Computed values

Ga2AlSb2As in Imm2, orthorhombic by PET-OMat-S (machine-learned potential) -> volume per atom 27.8 Å3/atom
β-Nb2C in P-31m by HISS -> theoretical band gap 0.00 eV [experiment: NbC0.5 (alloy, orthorhombic): band gap = 0 eV (a metal, no gap)]
Rb3LaBr6 in C2/m, on the lattice of Rb3LaCl6 by PBEsol -> min. optical phonon freq. at Γ (imag. as negative) -34.70 cm⁻¹, average ε∞ 3.037, n∞ (orientational average) 1.743
Ag2SnSeTe2 in Cmc21, orthorhombic by HISS -> volume per atom 31.5 Å3/atom
Be2RuH6 in Fm-3m, cubic by PBEsol -> formation energy 0.03 eV atom⁻¹
ordered Rb0.5Na0.5TlBr0.5Cl1.5 in Pm, monoclinic by LAK -> conduction-band effective mass 0.78 mₑ
La2SnSe4 in C2/m, monoclinic by r2SCAN -> avg. NN distance at the La site (6 neighbors) 3.033 Å
MgNbGa2 in P4/mmm, tetragonal by PBEsol -> Debye temperature from elastic constants 387.2 K
ZrSnTe4 in P3m1, trigonal by LDA -> formation energy -0.47 eV atom⁻¹
chalcostibite CuSbS2 in Pnma by PBEsol -> volume per atom 20.0 Å3/atom [experiment: volume = 20.69 Å³/atom (diffraction)]
Cr3Ru in Immm, orthorhombic by LDA -> average DOS within approximately ±0.2 eV of the Fermi level 1.156 states/eV per atom, average Fermi velocity 3.205 10⁵ m/s
InSn in Pm-3m, cubic by r²SCAN+SOC -> volume per atom 26.9 Å3/atom
LaLu2Zn in P4mm, tetragonal by r2SCAN -> 300 K lattice-scattering resistivity in the basal plane 64.38 μΩ-cm, c-axis resistivity due to electron-phonon scattering at 300 K 121.7 μΩ-cm, λep 0.523, electron mean free path at 300 K 2.713 nm
Mo3Rh2Cu3 in P-4m2, tetragonal by PET-OMat-S (machine-learned potential) (remark: without LO-TO splitting) -> highest phonon wavenumber at q = 0 (without LO–TO splitting) 219 cm⁻¹
In5AlSb6 in R3, rhombohedral by PBE0 -> volume per atom 33.9 Å3/atom
CsAgTe in P4/nmm, tetragonal by HSE06 -> calculated density 5.619 g/cm^3, average nearest-neighbor distance 3.240 Å, lattice parameter a 5.046 Å, unit-cell parameter c 8.552 Å, avg. NN distance at the Cs site (9 neighbors) 3.838 Å
Cs2H6GeO6 in R-3, rhombohedral by SevenNet-l3i5 (machine-learned potential) (remark: doubtful: it relaxed to a cell whose proportions differ from the given one's by over 8%) -> Voigt–Reuss–Hill shear modulus 5.27 GPa, Hill Young's modulus EH 14.14 GPa, elastic stiffness constant C11 34.58 GPa, elastic stiffness constant C12 16.60 GPa, elastic stiffness constant C13 12.08 GPa, elastic stiffness constant C33 11.57 GPa
HfGeN2O in I4mm, tetragonal by PBEsol -> elastic stiffness constant C44 17.50 GPa, Poisson's ratio (Hill) 0.394
anhydrite (CaSO4) in Cmcm, -1.6% uniaxial strain along [100] by LDA -> strain energy 1.453 meV per atom, uniaxial stress (tension positive) -2.537 GPa
ordered In0.625Al0.375N in Cm, monoclinic by MACE-MPA-0 (machine-learned potential) (remark: without LO-TO splitting) -> highest phonon wavenumber at q = 0 (without LO–TO splitting) 699 cm⁻¹
ordered RbCd0.5Zn0.5Sb in P-6m2, hexagonal by HSE06 -> theoretical band gap 0.50 eV
Sr2PdAlGa2 in P-6m2 by r2SCAN -> volume per atom 25.7 Å3/atom
NiZrF6 in Fm-3m, cubic, -1.5% biaxial strain in the (001) plane by HSE06 -> theoretical band gap 6.28 eV
fluorite-type PtSn2 in Fm-3m, cubic, +2.4% biaxial strain in the (110) plane by HSE06 -> average DOS within approximately ±0.2 eV of the Fermi level 0.295 states/eV per atom, average Fermi velocity 10.10 10⁵ m/s, strain energy 12.22 meV per atom, mean in-plane stress (negative in compression) 3.683 GPa
BeCd2ZnS4 in R3m, rhombohedral by PET-OMAD-S (machine-learned potential) (remark: without LO-TO splitting) -> highest phonon wavenumber at q = 0 (without LO–TO splitting) 599 cm⁻¹
TaAu3Zn2 in P4/mmm, tetragonal, on the lattice of TaCu3Zn2 by WC -> average DOS within approximately ±0.2 eV of the Fermi level 0.335 states/eV per atom
PbSb2SnO6 in R3, rhombohedral by HSE06 -> formation energy -1.23 eV atom⁻¹
Ta2Cu2In in I4/mmm, tetragonal by PBEsol -> average DOS within approximately ±0.2 eV of the Fermi level 0.935 states/eV per atom, directionally averaged bare plasma frequency 4.891 eV, intraband plasma energy for polarisation parallel to the basal plane 5.220 eV, c-axis unscreened plasma energy 4.154 eV, product of resistivity and electron mean free path, averaged over directions 8.907 10⁻¹⁶ Ω m², product of resistivity and electron mean free path in the ab plane 8.241 10⁻¹⁶ Ω m²
rock-salt TaO, on the lattice of TaC by HSE06 -> theoretical band gap 0.00 eV
LiAlC2O6 in R-3 by LDA -> theoretical minimum direct energy gap 5.060 eV
Au2SnSb2 in C2/m by PBEsol -> volume per atom 23.5 Å3/atom
BaLaTe2 in P4/mmm by PBEsol -> average DOS within approximately ±0.2 eV of the Fermi level 0.462 states/eV per atom, average Fermi velocity 5.834 10⁵ m/s, Voigt–Reuss–Hill shear modulus 23.09 GPa, Hill Young's modulus EH 59.26 GPa, elastic stiffness constant C11 74.53 GPa, elastic stiffness constant C12 54.01 GPa